ordered Cs₀.₅Li₀.₅I in P4/nmm, uniaxial strain ε = -1.5% along [001] / GW (G0W0@r2SCAN) / theoretical minimum direct band gap 6.189 eV
NaCdIrH6 in F-43m, at 5 GPa / PBEsol / theoretical minimum direct band gap 3.695 eV
LiZnSO4F in C2/c / HSE06 / theoretical minimum direct band gap 6.582 eV
davemaoite (calcium metasilicate) in Pm3̄m, uniaxial strain ε = +2% along [001] / HSE06 / theoretical minimum direct band gap 6.809 eV / strain energy per atom 3.053 meV per atom / applied uniaxial stress (σ > 0 for tension) 5.270 GPa
Al₂Ga₂PSb₃ in P3m1 / TASK / theoretical minimum direct band gap 0.982 eV
TiOsTe in F-43m / DD-r2SCANH / theoretical minimum direct band gap 1.089 eV
Au₃Na₂KSbP in R3m, -0.8% (0001) biaxial strain / SOGGA11-X / theoretical minimum direct band gap 2.312 eV
PtK₄P₂S₈ in P1̄ / evGW0@PBEsol / theoretical minimum direct band gap 4.003 eV
C3IN in P21/m / r2SCAN0 / theoretical minimum direct band gap 5.306 eV
Ba4SbTe2Cl in I4/mmm / HSE06 / theoretical minimum direct band gap 1.235 eV
tetragonal SiS2 in I-42d, -1.6% biaxial strain in the (110) plane / HSE06 / theoretical minimum direct band gap 4.260 eV
CaMgPH in R-3m, +2% biaxial strain in the (11-20) plane, other dimensions held / r2SCAN / theoretical minimum direct band gap 2.611 eV
ordered PbSe₀.₅Te₀.₅ in R3m / HSE06 / theoretical minimum direct band gap 1.635 eV; vs experiment: PbSe0.5Te0.5 (alloy, Fm-3m): band gap = 0.3 eV (300 K, optical gap)
ZnHg₃STe₃ in R3m, -1.2% (112̄0) biaxial strain / HSE06 / theoretical minimum direct band gap 0.495 eV / strain energy per atom 2.061 meV per atom / average in-plane stress (tensile positive) -0.867 GPa
γ-TaNO, -1.2% (100) biaxial strain / HSE06 / theoretical minimum direct band gap 3.571 eV; vs experiment: unstrained TaNO (C2/m): smallest direct gap = 2.59 eV (powder, optical)
Ga₂STe₂ in Imm2 / HISS / theoretical minimum direct band gap 2.890 eV
TaBi₂NaO₆ in R3, -1.5% (101̄0) biaxial strain / HSEsol / theoretical minimum direct band gap 4.200 eV
AlAuSSe in Pm / HSE06+D3(BJ) / theoretical minimum direct band gap 1.283 eV / mh* (harmonic average over directions) 0.582 mₑ
Al₂GaP₂Sb in I4̄m2, uniaxial strain ε = -2.4% along [001] / WC / theoretical minimum direct band gap 0.904 eV
Ga₃InP₂As₂ in R3m, shear strain of +1.12% between the [0001] and [11̄00] directions / DD-r2SCANH / theoretical minimum direct band gap 1.062 eV
cadmium thiogallate (CdGa₂S₄) in I4̄, using the CoGa₂S₄ cell parameters / HISS / theoretical minimum direct band gap 4.093 eV; vs experiment: unstrained CdGa2S4 (I-4): smallest direct gap = 3.44 eV (optical absorption)
Hf₂ZrS₂Se₄ in P3m1 / M06-SX / theoretical minimum direct band gap 2.083 eV
SnLa₂BaO₆ in R3 / WC / theoretical minimum direct band gap 3.411 eV
Al3P2As in Pmm2 / mBJ / theoretical minimum direct band gap 2.204 eV